DFT results

Sb4Te3 (space group R-3m, rhombohedral), -3% [11-20] uniaxial strain by r²SCAN+D4 => volume 32 Å³/atom
NiS2 (space group Pnnm, orthorhombic) by mBEEF => volume 15 Å³/atom [measured: NiS2 (Pa-3): volume = 15.32 Å³/atom (295 K, diffraction)]
Al3N2As (space group I-4m2, tetragonal) by GGA-PBEsol => volume 14 Å³/atom
InCdCrBr6 (space group P312) by GGA-PBEsol => volume 31 Å³/atom
VCr2CoRh4 (space group I4/mmm) by SevenNet-0 (machine-learned potential) => volume 13 Å³/atom
Rb4RuO4 (space group C2/m) by r²SCAN => volume 21 Å³/atom
Ba3SrCu4O8 (space group Cm), +3% biaxial strain in the (010) plane by r²SCAN => volume 17 Å³/atom
B5PAs2Sb2 (space group I-4m2) by GGA-PBEsol => volume 15 Å³/atom
VNbS2Se2 (space group P-3m1) by rev-vdW-DF2 => volume 19 Å³/atom
ZrRu2N (space group P4/nmm, tetragonal) by r²SCAN (remark: doubtful) => volume 13 Å³/atom
PtSeTe (space group C2/m, monoclinic) by vdW-DF3-opt1 => volume 23 Å³/atom
In2Al3P5 (space group R3m, rhombohedral), (0001) in-plane biaxial strain of +2% by GFN1-xTB (tight binding) => volume 24 Å³/atom
CuIn2PSe2 (space group I-4m2, tetragonal) by SevenNet-0 (machine-learned potential) => volume 26 Å³/atom
WRhCoCu (space group F-43m) by GGA-PBEsol => volume 13 Å³/atom
BaSrZr2O6 (space group Amm2, orthorhombic), (100) in-plane biaxial strain of +2% by rigid-ion Morse (force field) (remark: doubtful) => volume 15 Å³/atom
NbMoRuCo (space group F-43m, cubic), -2.4% [111] uniaxial strain by SevenNet-0 (machine-learned potential) => volume 15 Å³/atom